Calculated properties

## orthorhombic Sc-Hf-Ni compound ScHfNi in Pnma
r2SCAN+rVV10 results
enthalpy of formation: -0.38 eV/atom

## monoclinic strontium magnesium tin nitride SrMg3SnN4 in Cm, (010) surface, 6.9 Å thick
optPBE-vdW results
remark: doubtful: it includes the strain energy of another functional's geometry
specific surface energy: 1.52 J/m2

## hexagonal beryllium nitride Be3N2 in P63/mmc
r2SCAN meta-GGA results
computed electronic band gap: 4.01 eV
experiment: Be3N2 (Ia-3): band gap 3.8 eV (film, ellipsometry)

## trigonal SnPtS2Te2 in P3m1, point defect Ga_{Sn}, x_Ga = 11.1%
r2SCAN+D3(BJ) results
density of states within about 0.4 eV of the Fermi energy: 0.212 states/eV per atom

## K2PbZrTe4 in P2/m, neutral Pb vacancy, 32-atom cell, from the pure elements
rVV10 results
remark: doubtful: it includes the strain energy of another functional's geometry
formation energy: 2.22 eV

## tetragonal silver aluminum oxide AgAlO2 in I-42d, (110) surface, 10.5 Å thick
DFT-LDA results
E_vac − E_VBM: 6.20 eV

## rhombohedral indium sulfide InS in R-3m, two-dimensional crystal, layer number N = 1
DFT-LDA results
E_vac − E_VBM: 6.48 eV

## chalcopyrite BeGeAs2, point defect Te_{As}, site fraction 1/20
r2SCAN+D3(BJ) results
computed widest DOS gap near the Fermi level EF: 0.801 eV
computed occupied-unoccupied gap: 0.000 eV

## hexagonal barium gold oxide BaAuO2 in P63/mmc
GGA-PBEsol results
average volume per atom: 22.6 Å^3/atom

## Na2CrO4 in I-42m, neutral Cr vacancy, 28-atom cell
evGW0@r2SCAN results
computed widest DOS gap near the Fermi level EF: 5.994 eV
computed occupied-unoccupied gap: 5.994 eV

## tetragonal Ti-W compound TiW4 in I4/m, (101) surface, 8.6 Å thick
GGA-PBEsol results
work function: 4.07 eV

## trigonal indium aluminum arsenide In5AlAs6 in P31m, (10-10) surface, 12.7 Å thick
HSE06 hybrid DFT results
computed direct band gap: 1.494 eV

## rutile SnO2, point defect P_{O}, x_P = 6.25%
WC results
net spin magnetisation per cell: 0.926 Bohr magnetons
maximum site-projected spin moment: 0.302 Bohr magnetons

## PuOsB4 in Cmmm, (010) surface, 4.7 Å film
r2SCAN meta-GGA results
remark: not the ground state
density of states within about 0.2 eV of the Fermi energy: 0.373 states/eV per atom
spin polarization P close to the Fermi level: 50.92 %
maximum site-projected spin moment: 4.474 Bohr magnetons

## tetragonal Ti-Ir-Al compound TiIr4Al5 in P4/mmm, (110) surface, 8.3 Å thick
rev-vdW-DF2 results
density of states within about 0.2 eV of the Fermi energy: 0.517 states/eV per atom

## In4Sn5 in I4/mmm
r2SCAN meta-GGA results
remark: doubtful
density of states within about 0.4 eV of the Fermi energy: 0.447 states/eV per atom

## tetragonal Ti-Ir-Rh compound Ti4IrRh in P4/mmm, (101) surface, 5.8 Å thick
r2SCAN meta-GGA results
specific surface energy: 2.51 J/m2

## InAl2PSb2 in Imm2
MS-PBEl results
hole effective mass (harmonic mean over directions): 0.189 mₑ

## monoclinic Nb4TeSe3S4 in Pm
HSE06+D3(BJ) results
remark: doubtful: it includes the strain energy of another functional's geometry
energy relative to the composition-weighted average of NbSeS and NbTeS in their R3m forms: -5.124 meV atom⁻¹

## tetragonal Zr-Nb-Pd compound Zr2NbPd in P4/mmm
GGA-PBEsol results
density of states within about 0.2 eV of the Fermi energy: 0.790 states/eV per atom
average Fermi velocity: 3.673 10⁵ m/s
G_VRH: 44.07 GPa
isotropic Young's modulus in the Voigt–Reuss–Hill (VRH) scheme: 119.8 GPa
elastic constant C11: 183.9 GPa
elastic constant C12: 143.9 GPa

## monoclinic aluminum titanium niobium oxide AlTiNbO6 in Cc, point defect Cd_{Al}, site fraction 1/4
r2SCAN+rVV10 results
remark: doubtful
computed widest DOS gap near the Fermi level EF: 2.166 eV

## L12 MnPt3 in Pm-3m, (311) surface, 7.0 Å film
DFT-LDA results
net magnetic moment μ: 1.08 μB per atom

## BaSr2TaN3 in Amm2
r2SCAN meta-GGA results
enthalpy of formation: -1.08 eV/atom

## MgScPt, (001) film, about 8 Å thick (on the ordered crystal's own axes), with Ti for the outermost Sc
BLYP results
density of states within about 0.2 eV of the Fermi energy: 0.947 states/eV per atom